r²SCAN+rVV10 gives Na2HgSe2 (C2/m) a magnetic moment of 0.00 μ_B/atom.
r²SCAN gives NaAu5 (P6/mmm) a magnetic moment of 0.00 μ_B/atom.
r²SCAN gives MnU2N4 (I4/mmm) (remark: the magnetic order is undecided) a magnetic moment of 0.00 μ_B/atom.
r²SCAN+U predicts that FeAlO3 (C2/m) has a magnetic moment of 0.00 μ_B/atom. Experimentally, FeAlO3 (orthorhombic, Pna21) has a saturation moment per atom of 0.08 μB (powder, approximate, spontaneous magnetization per Fe).
r²SCAN predicts that Sc16Pt7Ge8 (P1) has a magnetic moment of 0.00 μ_B/atom.
r²SCAN+rVV10 gives AgHg2BSe4 (I-4) a magnetic moment of 0.00 μ_B/atom.
r²SCAN gives ScMo26 (Im-3m) a magnetic moment of 0.00 μ_B/atom.
r²SCAN gives MgNiPt2 (P4/mmm) a magnetic moment of 0.30 μ_B/atom.
r²SCAN+rVV10 gives HgCdAs4O12 (C2/m) a magnetic moment of 0.00 μ_B/atom.
r²SCAN gives CrPt4Ga2 (P-1) a magnetic moment of 0.00 μ_B/atom.
r²SCAN+D4 gives Ta3Nb2O11F2 (Amm2) a magnetic moment of 0.00 μ_B/atom.
r²SCAN gives HgSc2Se4 (Fd-3m) a magnetic moment of 0.00 μ_B/atom.
r²SCAN+rVV10 gives CuHg2Be2GaTe6 (P2221) a magnetic moment of 0.00 μ_B/atom.
r²SCAN+D4 gives Ti2Sb3S4 (P-1) a magnetic moment of 0.00 μ_B/atom.
r²SCAN gives Na3Fe2Co10As36 (P-3) a magnetic moment of 0.00 μ_B/atom.
r²SCAN predicts that MoRu3 (P63/mmc) has a magnetic moment of 0.00 μ_B/atom.
r²SCAN gives As2O3 (arsenic trioxide) (R-3c) a magnetic moment of 0.00 μ_B/atom.
r²SCAN+U predicts that Sr2CoGeO6 (I4/mmm) (remark: the magnetic order is undecided) has a magnetic moment of 0.30 μ_B/atom.
r²SCAN gives TiPd4Zn3 (P21) a magnetic moment of 0.00 μ_B/atom.
r²SCAN+rVV10 predicts that Sn3O4 (Pbcn) has a magnetic moment of 0.00 μ_B/atom.
HSE predicts that MgBeAsN3 (Cc) has a magnetic moment of 0.00 μ_B/atom.
r²SCAN+rVV10 predicts that YPdSb (P63mc) has a magnetic moment of 0.00 μ_B/atom.
r²SCAN gives Zn21S20 (Cm) a magnetic moment of 0.00 μ_B/atom.
HSE gives Si14B4C17 (R3m) a magnetic moment of 0.00 μ_B/atom.
r²SCAN predicts that Ta2C (tantalum hemicarbide) (P63mc) has a magnetic moment of 0.00 μ_B/atom.
r²SCAN gives Zr2Cu2Ga3 (Cmcm) a magnetic moment of 0.00 μ_B/atom.
HSE predicts that MgZn8GeF20 (Cm) has a magnetic moment of 0.00 μ_B/atom.
r²SCAN gives L10 FeNi a magnetic moment of 1.76 μ_B/atom. In the lab, FeNi (alloy, Fm-3m) shows a saturation moment per atom of 1.64 μB (magnetic induction).
LDA predicts that AlN (aluminum nitride) (P42/mnm) has a magnetic moment of 0.00 μ_B/atom.
r²SCAN predicts that NaTi2TaN4 (R3m) has a magnetic moment of 0.00 μ_B/atom.
r²SCAN+rVV10 gives Mg8Hg7RhTe16 (R3m) a magnetic moment of 0.00 μ_B/atom.
r²SCAN gives BaSrZr2O6 (Pmn21) a magnetic moment of 0.00 μ_B/atom.